DFT results

## CdInAsS (space group R3m)
HSE06 results
lattice contribution to the thermal conductivity at 300 K, maximum over all directions (Boltzmann transport, HSE06): 14.92 W/m-K

## Th$_{5}$AsS$_{4}$ (space group #71)
G₀W₀@r²SCAN results
inelastic lifetime τ of 2 eV electrons in the G0W0 approximation: 7.2 fs
mean free path for inelastic scattering of 2 eV electrons at the G0W0 level: 0.8 nm
mean free path for inelastic scattering of 5 eV electrons at the G0W0 level: 0.4 nm
inelastic lifetime τ of 2 eV holes in the G0W0 approximation: 3.4 fs
hole λ$_{inel}$ (2 eV, G₀W₀): 1.92 nm

## BiGaTeO6 (space group P312)
HSE06 results
calculated band gap: 3.67 eV
expt.: band gap = 3.49 eV (298 K, UV-vis diffuse reflectance)

## double perovskite Ba2YSbO6 (space group Fm-3m)
HSE06 results
calculated band gap: 5.69 eV

## SrAg$_{2}$SnS$_{4}$ (space group #23)
r2SCAN results
clamped-ion permittivity ε$_{∞}$ computed with the r2SCAN functional: 6.43

## MgWIr$_{2}$ (space group #123)
r²SCAN, with independent particles results
365 nm k value of the film: 2.94
real part of the film's complex refractive index at 365 nm: 2.72

## MgSc$_{2}$O$_{4}$ (space group #62)
r2SCAN results
ρ: 3.86 g/cm3
formation energy ΔE$_{cp}$ relative to the most competing phases: 166 meV atom⁻¹
cohesive energy per atom: 6.46 eV/atom

## Ca2Si5N8 (space group Cc)
MPB, on r²SCAN with the gap of HSE06 results
smallest centre-to-centre separation of a waveguide pair at λ = 633 nm: 1160 nm